## (001) tetragonal Sr2CuO4 surface (#139), slab thickness = 6.0 Å
DFT-LDA results
work function Φ: 4.10 eV

## NiAl (R-3m), (11-20) surface, 6.8 Å film
DFT (PBE) results
work function Φ: 4.21 eV
experiment: NiAl (Pm-3m): work function = 4.8 eV (single crystal, (110) face)